Simulation summary

DFT (r2SCAN) predicts that tetragonal Sr2CdH6 [I4/mmm] (remark: doubtful) has a hole effective mass (harmonic mean over directions) of 0.316 m₀.

rVV10 gives monoclinic C8H20Cl4Se2Sn [P21/c] (at 1 GPa) (remark: doubtful) a hole effective mass (harmonic mean over directions) of 2.531 m₀.

DFT (r2SCAN) predicts that rhombohedral H4PbNCl3 [R3] has a hole effective mass (harmonic mean over directions) of 0.440 m₀.

hybrid DFT (HSE06) gives tetragonal K2NaLaF6 [I4/m] (-0.75% biaxial strain in the (001) plane) (remark: doubtful) a hole effective mass (harmonic mean over directions) of 3.981 m₀.

DFT (r2SCAN) gives tetragonal ordered Mg0.5Cd0.5TlF3 [P4/mmm] (at 12 GPa) (remark: doubtful) a hole effective mass (harmonic mean over directions) of 0.824 m₀.

DFT-LDA gives CH7N7O4 [Pc] (+2.4% biaxial strain in the (001) plane) (remark: doubtful) a hole effective mass (harmonic mean over directions) of 4.726 m₀.

DFT (r2SCAN) predicts that monoclinic ordered LuSc1.5Ga0.5N3 [Pm] has a hole effective mass (harmonic mean over directions) of 0.378 m₀.

DFT (r2SCAN) predicts that orthorhombic zinc diphosphide [Pna21] (remark: doubtful) has a hole effective mass (harmonic mean over directions) of 0.414 m₀. In experiments on ZnP2 (P21/c), the hole mass is 4.27 m_e (along a, exciton reflectivity and transmission spectra).

r2SCAN+D3(BJ) predicts that orthorhombic InGaS3 [Cmc21] (-1.2% biaxial strain in the (010) plane) has a hole effective mass (harmonic mean over directions) of 0.821 m₀, an E(ε) − E(0) of 2.965 meV atom⁻¹ and a mean in-plane normal stress in the tension-positive convention of -1.757 GPa.

AM05 gives lithium niobate-type magnesium titanate (+2% biaxial strain in the (0001) plane, other dimensions held) a hole effective mass (harmonic mean over directions) of 2.158 m₀.

r2SCAN-L gives Ca3Y2MoO9 [P-3m1] a hole effective mass (harmonic mean over directions) of 1.564 m₀.

DFT (r2SCAN) predicts that tetragonal LiAgTlAlS4 [I-4] has a hole effective mass (harmonic mean over directions) of 1.509 m₀.

DFT (PBEsol) gives Sc6YInAl4N12 [Cm] a hole effective mass (harmonic mean over directions) of 1.913 m₀.

vdW-DF3-opt2 gives tetragonal zinc selenate [I41/a] (remark: doubtful) a hole effective mass (harmonic mean over directions) of 2.458 m₀.

r2SCAN-L predicts that PbS [P63mc] (-1% biaxial strain in the (0001) plane) has a hole effective mass (harmonic mean over directions) of 0.421 m₀. Measurements on unstrained PbS (Fm-3m) find a hole mass of 0.1 m_e.

r2SCAN+rVV10 predicts that monoclinic silver chromium thiophosphate [P2/c] (remark: not the ground state; doubtful) has a hole effective mass (harmonic mean over directions) of 2.029 m₀.

DFT (PBEsol) gives orthorhombic YScInN3 [Imm2] (remark: doubtful) a hole effective mass (harmonic mean over directions) of 0.612 m₀.

DFT (PBEsol) predicts that trigonal RaAs2O6 [P-31m] (+2.4% uniaxial strain along [1-100], other dimensions held) (remark: doubtful) has a hole effective mass (harmonic mean over directions) of 2.334 m₀.

vdW-DF3-opt1 predicts that triclinic C11H12FIN4O3 [P1] (at 2 GPa) has a hole effective mass (harmonic mean over directions) of 1.914 m₀.

DFT (r2SCAN) gives Cs4CdZnGe2 [C2/m] (-1.5% biaxial strain in the (001) plane) a hole effective mass (harmonic mean over directions) of 0.591 m₀, an E(ε) − E(0) of 1.585 meV atom⁻¹ and a mean in-plane normal stress in the tension-positive convention of -0.399 GPa.

HSE06+D3(BJ) predicts that CBr4N2S3 [Pna21] (at 1 GPa) (remark: doubtful) has a hole effective mass (harmonic mean over directions) of 2.294 m₀.

MS2 predicts that wurtzite GaAs [P63mc] has a hole effective mass (harmonic mean over directions) of 0.135 m₀. In experiments on GaAs (zincblende, F-43m), the hole mass is 0.47 m_e (300 K).

rev-vdW-DF2 predicts that monoclinic CH3Cl [P21/c] (at 4 GPa) has a hole effective mass (harmonic mean over directions) of 2.025 m₀.

DFT (PBEsol) predicts that monoclinic ordered Rb1.5K0.5CuP [Pm] (remark: doubtful) has a hole effective mass (harmonic mean over directions) of 1.809 m₀.